First-principles data

Crystal, Space group, Functional, Calculated smallest direct gap [eV], experiment
Cd3Zn2Te5, R3m, DFT-HSE06, 1.588, "Zn0.40Cd0.60Te (alloy, F-43m): band gap = 1.84 eV (film, 4.5 K, exciton photoluminescence plus binding energy)"